DFT results

Calculations on Ba3BPO3 in P63/mmc, No. 194 (-1% isotropic strain within the (0001) plane) with r²SCAN yield a strain energy of 1.860 meV atom⁻¹ and an average in-plane stress (σxx + σyy)/2 (tensile > 0) of -1.350 GPa.
With MACE-MPA-0 (machine-learned potential), we obtain for Li4ZnCd3As4 in P-43m (at 6 GPa) a volume per atom of 18.6 Å³ per atom.
Calculations on Ti2SiGeO8 in Imm2, No. 44 (-3% isotropic strain within the (001) plane) with r²SCAN yield a unit-cell edge length a of 6.065 Å, a unit-cell parameter b of 6.105 Å, a lattice parameter c of 5.925 Å, a ρ of 4.911 g/cc, a nearest-neighbor distance averaged over all atoms of 1.815 Å and a shortest Ge–neighbor distance in the first coordination shell of 1.850 Å.
With PET-OMat-S (machine-learned potential), we obtain for HfMnSi in Pnma an enthalpy of formation of -0.71 eV atom⁻¹.
With PBEsol, we obtain for LiGaSiO4 in C2/m, No. 12 (remark: without LO-TO splitting) a highest-frequency Γ mode without LO–TO splitting of 969 cm^-1.
Calculations on Zn6STe5 in Cm, No. 8 with LDA (remark: doubtful: it includes the strain energy of another functional's geometry) yield an enthalpy of formation of -0.41 eV atom⁻¹.
With PET-OMat-S (machine-learned potential), we obtain for MoCo2 in Fd-3m, No. 227 an enthalpy of formation of 0.03 eV atom⁻¹.
Calculations on paraelectric LiNbO3 with PET-OMat-S (machine-learned potential) yield a volume per atom of 11.1 Å³ per atom. In experiments on it, the volume is 10.29 Å³/atom (diffraction).
Calculations on Ge3Sn in Cm, No. 8 with PBEsol yield a ρ of 5.433 g/cc, a nearest-neighbor distance averaged over all atoms of 2.518 Å, a unit-cell edge length a of 18.22 Å, a unit-cell parameter b of 4.168 Å, a lattice parameter c of 8.346 Å and an angle between the a and c axes of the conventional cell of 103.2 degrees.
With PBEsol, we obtain for NbFe3 in Fm-3m, No. 225 a magnetization M of 1.28 μB/atom.
Calculations on C15 HfNi2 with PBEsol (remark: doubtful) yield an incompressibility of 197 GPa.
With PBEsol, we obtain for hexagonal Ni2In a volume per atom of 13.5 Å³ per atom. Measurements on it find a volume of 13.56 Å³/atom (diffraction).
With PBEsol, we obtain for PtGe2 in P6/mmm, No. 191 a DOS near EF (about ±0.2 eV) of 0.675 states/eV per atom, an avg. Fermi velocity vF of 6.149 10⁵ m/s and a relative total energy (Pnnm phase taken as zero) of 592.4 meV atom⁻¹.
With PBE+D3(BJ), we obtain for Ta2W2S5Se3 in Pm an enthalpy of formation of -0.90 eV atom⁻¹.
With PBE, we obtain for InGa5AlSb7 in R3m, No. 160 a unit-cell edge length a of 4.439 Å, a lattice parameter c of 76.15 Å, a ρ of 5.147 g/cc, a nearest-neighbor distance averaged over all atoms of 2.701 Å, a shortest In–neighbor distance in the first coordination shell of 2.792 Å and a d_max from In to its first coordination shell of 2.855 Å.
With PBEsol, we obtain for Na2AlBC2 in P-6m2 (at 2 GPa) a unit-cell edge length a of 3.144 Å, a lattice parameter c of 8.527 Å, a ρ of 2.453 g/cc and a nearest-neighbor distance averaged over all atoms of 2.111 Å.